- ZnIn2Se4 (P-42m, #111): HSE06 volume 27.6 Å³ per atom [experiment: ZnIn2Se4 (I-4): volume = 26.60 Å³/atom (diffraction)]
- B-V2O5 (C2/c, #15), +3% biaxial strain in the (010) plane: r2SCAN volume 10.6 Å³ per atom [experiment: unstrained V2O5 (Pmmn): volume = 12.91 Å³/atom (diffraction)]
- Cd3Al3SbAs2Se3 (Cm, #8): LDA volume 25.6 Å³ per atom
- zincblende BP (F-43m, #216), +2% uniaxial strain along [110]: CHGNet 0.3.0 (machine-learned potential) volume 11.8 Å³ per atom [experiment: unstrained BP (F-43m): volume = 11.68 Å³/atom (diffraction)]
- SrLi2O2 (I4_1/amd, #141): PBEsol volume 13.4 Å³ per atom
- MgZn2Be3As3H3 (R3, #146): PET-OMat-S (machine-learned potential) volume 13.2 Å³ per atom
- Tl2SiCl6 (Fm-3m): LDA volume 22.6 Å³ per atom
- Sc5TiIn2N2 (I4/mmm, #139): r2SCAN volume 17.2 Å³ per atom
- Rb2AuBi (Cmcm, #63): HSE06 volume 40.4 Å³ per atom
- Sn7Si3 (R3m, #160): GFN1-xTB (tight binding) volume 30.1 Å³ per atom
- Sc3CoAl3Ga2 (P-62m, #189): r2SCAN+rVV10 volume 16.8 Å³ per atom
- Ba3SrAg4P2As2 (Cm, #8): r2SCAN volume 26.3 Å³ per atom
- Y2HfC3 (I4/mmm): HISS volume 14.8 Å³ per atom
- GeGaSbSe (P3m1, #156): r2SCAN+D3(BJ)-ATM volume 27.5 Å³ per atom
- ScGaAl2N4 (R3m), +2.25% biaxial strain in the (0001) plane: SOGGA volume 12.0 Å³ per atom
- zincblende InN, -1.2% biaxial strain in the (001) plane: GFN1-xTB (tight binding) volume 17.2 Å³ per atom [experiment: unstrained InN (P63mc): volume = 15.39 Å³/atom (diffraction)]
- SnSi3 (P-4m2, #115), +3% uniaxial strain along [100]: LDA volume 23.4 Å³ per atom
- La4AlGa3 (Cm, #8): HSE06 volume 28.7 Å³ per atom
- LuGa2Ge2 (I4/mmm, #139): HISS volume 20.0 Å³ per atom
- SnGe3 (R-3m, #166), +2% uniaxial strain along [11-20]: r2SCAN volume 26.1 Å³ per atom
- YCo2Si2 (I4/mmm, #139): HSE06 volume 14.3 Å³ per atom
- CaTiPt2Sn (I-4m2, #119): rev-vdW-DF2 volume 21.1 Å³ per atom
- MgZn5S2Se2Te2 (C2, #5): PBEsol volume 23.6 Å³ per atom
- SnHg3Se2Te2 (Fmm2, #42): HSE06 volume 27.0 Å³ per atom